{"compound": "BGO (Bi₄Ge₃O₁₂)", "method": "r²SCANh", "formation energy from the elements [eV atom⁻¹]": -1.6}
{"compound": "spinel Mg₂GeO₄", "method": "a photodiode's simulation (drift-diffusion, with HSE06's gap and AMSET on r²SCAN's bands)", "PD bandwidth [GHz]": 11.46, "bandwidth-efficiency product (BEP) [GHz]": 11.46, "saturation current density J_sat [A/cm²]": 870.7, "quantum efficiency at a wavelength of 193 nm [%]": 100}
{"compound": "Ca₅Al₂Sb₆", "space_group": "Pbam", "method": "DFT (r2SCAN)", "net magnetization [μB per atom]": 0.0}
{"compound": "orthorhombic perovskite CaMnO₃", "system": "(121) face", "method": "DFT (r2SCAN)", "VBM depth below vacuum [eV]": 6.4}
{"compound": "Zn₂Fe₃CrO₈", "space_group": "R3̄m", "system": "(022̄1) face", "method": "r²SCAN+U", "surface energy γ [J/m^2]": 1.6}
{"compound": "MoMn₂B₄", "space_group": "Immm", "method": "DFT (r2SCAN)", "volume [A^3/atom]": 9}
{"compound": "HfTi₂N", "space_group": "Cmmm", "system": "(021) face", "method": "DFT (r2SCAN)", "surface energy γ [J/m^2]": 2.4}
{"compound": "W₂O₅", "space_group": "P2/m", "method": "r²SCAN+U", "net magnetization [μB per atom]": 0.0}
{"compound": "VBO4", "space_group": "I-4", "system": "(100) surface", "method": "DFT (r2SCAN)", "VBM depth below vacuum [eV]": 8.9}
{"compound": "cubic GaAs", "system": "carriers: electrons, per-atom: 0.1", "method": "DFT (r2SCAN)", "r2SCAN superconducting transition temperature at a doping of 0.1 electrons per atom [K]": 3.2, "anisotropic T_c at a doping of 0.1 electrons per atom (r2SCAN) [K]": 3.3, "electron-phonon coupling strength calculated with r2SCAN for 0.1 added electrons per atom": 0.71, "logarithmic average phonon frequency ω_log at a doping of 0.1 electrons per atom in r2SCAN [meV]": 8.5}
{"compound": "K₂ZnSi₂O₆", "space_group": "C222₁", "method": "DFT (r2SCAN)", "formation energy from the elements [eV atom⁻¹]": -2.6}
{"compound": "Re2C", "space_group": "P63/mmc", "method": "Ziman's formula (on r²SCAN's electron-phonon coupling, with PBEsol's spin-orbit correction)", "relative increase in electron-phonon resistivity with temperature at room temperature in r²SCAN (spin-orbit correction included, if any) [% per K]": 0.436}
{"compound": "TiOF", "space_group": "P42/m", "method": "DFT (r2SCAN)", "volume [A^3/atom]": 11}
{"compound": "Bi₄Mn₃ScO₁₂", "space_group": "C2", "method": "DFT (r2SCAN)", "formation energy from the elements [eV atom⁻¹]": -1.9}
{"compound": "HfTiAl", "space_group": "P6₃/mmc", "method": "DFT-PBEsol", "net magnetization [μB per atom]": 0.0}
{"compound": "La₃Bi₂Te", "space_group": "Immm", "method": "r²SCAN, for the best-conducting or the mean polarisation", "lowest plasmon energy for the electric field along the most conductive direction or averaged over directions [eV]": 0.95}
{"compound": "ZnBe3Te4", "space_group": "I-42m", "method": "hybrid DFT (HSE06)", "calculated minimum direct energy gap [eV]": 2.75}
{"compound": "ordered Hf₀.₅Ti₀.₅Ir₃", "space_group": "P4/mmm", "method": "DFT (r2SCAN)", "net transport spin polarization along the majority-spin direction [%]": 0.00, "minimum plasma frequency over all directions [eV]": 5.34, "largest principal plasma frequency [eV]": 5.69, "resistivity scaling figure of merit ρ_0 × λ [10⁻¹⁶ Ω m²]": 8.7, "ρλ along the best axis [10⁻¹⁶ Ω m²]": 8.4, "ρλ along the worst axis [10⁻¹⁶ Ω m²]": 9.4}
{"compound": "Ho₃Cu₄Ge₄", "space_group": "Immm", "experiment": "volume 17.33 Å³/atom (diffraction)", "method": "DFT (r2SCAN)", "volume [A^3/atom]": 17}
{"compound": "Na₄Cu₃GaO₈", "space_group": "P2/m", "method": "r²SCAN+U", "formation energy from the elements [eV atom⁻¹]": -1.3}
{"compound": "InGa7As8", "space_group": "F-43m", "method": "AMSET without the carriers' screening of phonons (r²SCAN's bands fitted to HSE06's, with spin-orbit coupling)", "relative contribution of polar optical phonons to hole scattering in the pure crystal at 600 K [%]": 84, "AMSET p-type PF_best/PF_worst at 600 K and the optimal doping for the best axis": 1.0, "(S²σ)_max for hole doping along the highest-PF axis (AMSET, T = 600 K) [μW/(cm K²)]": 39.0, "hole conductivity σ_p from AMSET (10¹⁹ holes/cm³, 600 K) [S/cm]": 114, "hole drift mobility μ computed using AMSET at a carrier density of 10¹⁹ cm⁻³ and 600 K [cm²/Vs]": 71}
{"compound": "ErZn₂", "space_group": "Imma", "system": "(121) face", "method": "DFT (r2SCAN)", "surface energy γ [J/m^2]": 1.3}
{"compound": "Gd₃ZnAlS₇", "space_group": "P6₃", "system": "temperature: 300, mass of: Zn, mass: 16.0", "method": "Boltzmann equation in r²SCAN, with Zn's mass set to 16", "mean relative phonon linewidth at room temperature (BTE, r2SCAN, one element's mass changed) [%]": 2.04, "wave-like tunneling fraction of the lattice thermal conductivity at room temperature from the Boltzmann transport equation in r2SCAN with the mass of one element altered [%]": 14.28, "four-phonon contribution to the total scattering rate of heat-carrying phonons at room temperature with one element's mass modified (BTE, r2SCAN) [%]": 6.2, "mean free path Λ_50 at which the normalized cumulative κ_lat reaches 0.5 (r²SCAN BTE, one element's mass modified, T = 300 K) [nm]": 31.0}
{"compound": "ordered Mg₀.₂₅Cd₀.₇₅Se", "space_group": "P4̄3m", "method": "DFT (r2SCAN)", "formation energy from the elements [eV atom⁻¹]": -0.9}
{"compound": "CuHg2Se3", "space_group": "Cc", "method": "DFT (r2SCAN)", "formation energy from the elements [eV atom⁻¹]": -0.2}
{"compound": "ScCoGe", "space_group": "Pnma", "system": "(112) face, ISPIN = 1", "method": "DFT-PBEsol", "electron work function [eV]": 4.0}
{"compound": "TaAl", "space_group": "Cmmm", "system": "(010) face", "method": "DFT (r2SCAN)", "electron work function [eV]": 4.1}
{"compound": "monoclinic ZrO₂", "experiment": "smallest direct gap 5.3 eV (monoclinic, electron energy loss spectroscopy), band gap 5.5 eV, density 5.73 g/cm³ (monoclinic)", "method": "r²SCANh", "calculated minimum direct energy gap [eV]": 5.09, "calculated band gap in the presence of spin-orbit coupling [eV]": 5.05, "crystal density [g cm⁻³]": 5.81, "E_hull (compound itself excluded from the hull) [meV atom⁻¹]": -370}
{"compound": "M'-type TmTaO₄", "method": "an optimally tuned hybrid", "remark": "4f levels left out", "calculated E_g [eV]": 6.4}
{"compound": "cubic Cs₂AgBiCl₆", "system": "(210) face", "method": "r²SCAN+rVV10", "surface energy γ [J/m^2]": 0.3}
{"compound": "ilmenite-type CuVO3", "space_group": "R-3", "method": "r²SCAN+rVV10", "crystal density [g cm⁻³]": 5.53, "E_hull (compound itself excluded from the hull) [meV atom⁻¹]": -21, "cohesion energy [eV atom⁻¹]": 5.49}
{"compound": "MgInAlS₄", "space_group": "P3m1", "system": "temperature: 300", "method": "r²SCAN+rVV10", "lattice thermal conductivity along the most conductive direction at room temperature (BTE, r2SCAN) [W/(m·K)]": 15.31, "κ_L (avg., isotopically pure, 300 K, r2SCAN-BTE) [W/(m·K)]": 10.78, "τ_4ph⁻¹/τ_tot⁻¹ for heat-carrying modes (r2SCAN-BTE, T = 300 K) [%]": 9.3, "mean free path above which phonons carry half of the heat at room temperature (Boltzmann transport, r²SCAN) [nm]": 42.9, "r2SCAN-BTE κ_l ∥ a at room temperature [W/(m·K)]": 15.31, "b-axis lattice thermal conductivity at room temperature from the Boltzmann transport equation with r2SCAN [W/(m·K)]": 15.31}